1. Sn2SSe (P4/mmm): DFT (PBEsol) volume per atom 25.0 A^3/atom
2. Fe2PtPd (Pmmm): EAM (force field) volume per atom 13.0 A^3/atom
3. Mg2Pb2SSeTe2 (P4mm): rev-vdW-DF2 volume per atom 27.9 A^3/atom
4. zinc-blende GaSb (F-43m): DFT (r2SCAN) volume per atom 28.9 A^3/atom
5. LiKBr2 (P4/mmm): PET-OMAD-S (machine-learned potential) volume per atom 25.6 A^3/atom
6. Zn4S3Se (P3m1): AM05 volume per atom 20.5 A^3/atom
7. Y2Ru3Ni (R-3m): PET-OMAD-S (machine-learned potential) volume per atom 16.6 A^3/atom
8. rock-salt vanadium nitride (Fm-3m): GFN1-xTB (tight binding) volume per atom 8.3 A^3/atom; vs expt.: volume 8.77 Å³/atom (diffraction)
9. LiNi4Au2Cd (Pmmm): DFT (LDA) volume per atom 12.9 A^3/atom
10. Tl4PbTe3 (I4/mcm), +1.5% biaxial strain in the (001) plane: DFT (r2SCAN) volume per atom 34.0 A^3/atom; vs expt.: unstrained Tl4PbTe3 (I4/mcm): volume 31.96 Å³/atom (diffraction)
11. AlGaAs2 (Cm): DFT (PBEsol) volume per atom 23.0 A^3/atom
12. InAl3N3As (P3m1), +3% (0001) biaxial strain: PET-MAD-S 1.6 (machine-learned potential) volume per atom 14.7 A^3/atom